First-principles data

## monoclinic HfZrSn2S8 (hafnium zirconium tin sulfide) in Pm
LDA results
computed band gap: 0.8 eV

## A15 trimolybdenum silicide
r²SCAN results
lattice constant a: 4.891 Å
lab value: a = 4.89 Å

## trigonal CaZn2P2 (calcium zinc phosphide) in P-3m1, (11-20) surface plane, film thickness 6.0 Å
HSE06 results
ionization potential: 4.6 eV
lab value: CaZn2P2 (P-3m1): ionisation energy 5 eV (powder, photoelectron yield spectroscopy)

## monoclinic Ti4MoN5 (titanium molybdenum nitride) in C2/m, neutral missing Ti atom (V_Ti) (site 1 of 2), 30-atom supercell, elemental reference states
LDA results
remark: doubtful: it includes the strain energy of another functional's geometry
formation energy: 4.0 eV

## trigonal VTaNbC3 (vanadium tantalum niobium carbide) in P3m1, Mo on the vanadium site (Mo_V), 1/4 substitution
optB88-vdW results
density of states within about 0.4 eV of the Fermi level: 0.407 states/eV per atom

## Ga4P2AsSb in R3m, Te substituting for As, 1 in 4
GGA-PBE results
remark: doubtful: it includes the strain energy of another functional's geometry
substitution energy: 0.6 eV

## monoclinic Na2CdSnSe4 (sodium cadmium tin selenide) in C2/m
PET-OMat-S (machine-learned potential) results
remark: without LO-TO splitting
highest zone-center phonon: 195 cm-1

## tetragonal RuPd2NiGe2 (ruthenium palladium nickel germanide) in P-4m2, (0 0 1) surface plane, film thickness 12.8 Å
GGA-PBEsol results
surface energy: 1.4 J/m2

## monoclinic ordered WS0.25Se1.75 in Pm
PBE+D3(BJ) results
lattice constant a: 5.652 Å
lattice constant b: 3.264 Å
lattice constant c: 12.73 Å
β of the conventional cell: 90.01 °

## CuPt-ordered In0.5Ga0.5P in R3m, S on the P site (S_P) (next to 1 P), 1/14 substitution
GGA-PBEsol results
substitution energy: 0.1 eV

## δ-GaSe in P63mc, sheet, 2 layers
GLLB-SC results
electron effective mass: 0.16 m_e

## molybdenum disulfide, P on the S site (P_S) in a sheet, 1/24 substitution
GGA-PBEsol results
computed widest gap near the Fermi level: 1.523 eV
computed gap between filled and empty levels: 0.052 eV

## Si4C3Sn in Pm
PET-MAD-S 1.6 (machine-learned potential) results
volume: 13 Å³/atom

## ZrNCl in R-3m
r2SCAN+rVV10 results
volume: 17 Å³/atom
lab value: volume 17.29 Å³/atom (diffraction)

## MnP2SnSe4S2, two-dimensional crystal
GGA-PBE results
ionization potential: 4.9 eV

## LuTaS2Se2 in Pm, sheet, 2 layers
LDA results
remark: doubtful
work function: 6.0 eV

## tetragonal NaAlGe (sodium aluminum germanide) in P4/nmm, (1 0 0) surface plane, film thickness 10.4 Å
r²SCAN results
work function: 3.5 eV

## monoclinic Bi3SbS2Te4 in Cm, two-dimensional crystal, 1-layer
r2SCAN+D3(BJ) results
remark: doubtful
ionization potential: 5.4 eV

## orthorhombic Sn2MgO3 (tin magnesium oxide) in Cmme, two-dimensional crystal, 2L
rev-vdW-DF2 results
computed band gap: 0.6 eV

## C16 Zr2Ni(1 0 1) surface, film thickness 10.0 Å
GGA-PBEsol results
surface energy: 2.0 J/m2

## rock-salt hafnium nitride in Fm-3m
r²SCAN results
density of states within about 0.4 eV of the Fermi level: 0.287 states/eV per atom

## trigonal TaNbSeSTe2 in P3m1, P on the S site (P_S) (next to 3 Nb), 1/6 substitution
r2SCAN+D3(BJ) results
lattice constant a: 3.544 Å
lattice constant c: 26.62 Å
mean distance from the doped site to its 3 nearest neighbours: 2.442 Å
change in volume per atom: 0.409 %

## monoclinic ordered AlP0.75As0.25(0 1 0) surface in Cm, film thickness 9.8 Å
PET-MAD-S 1.6 (machine-learned potential) results
surface energy: 0.9 J/m2

## LiAlH4 in P-43m, Ge substituting for Al, 1 in 8
GGA-PBEsol results
lattice constant a: 4.038 Å
mean distance from the doped site to its 4 nearest neighbours: 1.559 Å
change in volume per atom: 0.788 %